Al5V2 in P4/mbm, uniaxial strain ε = -1% along [100] / MACE-MPA-0 (machine-learned potential) / average volume per atom: 15.7 Å³/atom
Mo4W2TaTi in R-3m / EAM (force field) / average volume per atom: 16.2 Å³/atom
Zn3MgO4 in Pmm2, uniaxial strain ε = -1.6% along [100] / DFT-PBE / average volume per atom: 12.2 Å³/atom
sodium iodide in Fm-3m, (111) plane strained biaxially by -1% / TPSS / average volume per atom: 34.0 Å³/atom [measured: unstrained NaI (Fm-3m): volume = 33.90 Å³/atom (diffraction)]
Sn2GeSi in R3m / DFT-PBEsol / average volume per atom: 27.7 Å³/atom
face-centered cubic cobalt / CHGNet 0.3.0 (machine-learned potential) / average volume per atom: 10.8 Å³/atom [measured: volume = 11.13 Å³/atom (291 K, diffraction)]
Nb3TaP4 in P1, Cm-ordered / DFT-PBE / average volume per atom: 16.0 Å³/atom
CuPdNiZn in F-43m / PW91 / average volume per atom: 12.9 Å³/atom
Cu2AuAgLa4Se8 in P2 / DFT-PBEsol / average volume per atom: 23.4 Å³/atom
hexagonal sodium bismuthide in P63/mmc / DFT-PBEsol / average volume per atom: 30.4 Å³/atom
CuSn in P4/nmm / PET-OMat-S (machine-learned potential) / average volume per atom: 19.2 Å³/atom [measured: CuSn (P63/mmc): volume = 19.33 Å³/atom (diffraction)]
MoW3TeSe7 in Pm, (001) plane strained biaxially by +1.5% / GFN1-xTB (tight binding) (remark: doubtful: it relaxed to a cell whose proportions differ from the given one's by over 8%) / average volume per atom: 19.6 Å³/atom
AlGaIn2S6 in P-6m2 / MACE-MPA-0 (machine-learned potential) / average volume per atom: 21.2 Å³/atom
Mo2W2S3Se5 in Pm, (001) plane strained biaxially by +2.4% / MACE-MPA-0+D3(BJ) (machine-learned potential) / average volume per atom: 20.4 Å³/atom
yttrium tantalate in P-4m2, under 4.5 GPa / CHGNet 0.3.0 (machine-learned potential) / average volume per atom: 11.4 Å³/atom [measured: YTaO4 (P2/c) at ambient pressure: volume = 12.22 Å³/atom (diffraction)]
wurtzite mercury telluride, (11-20) plane strained biaxially by +1.2% / SevenNet-l3i5 (machine-learned potential) / average volume per atom: 37.5 Å³/atom [measured: unstrained HgTe (F-43m): volume = 33.85 Å³/atom (diffraction)]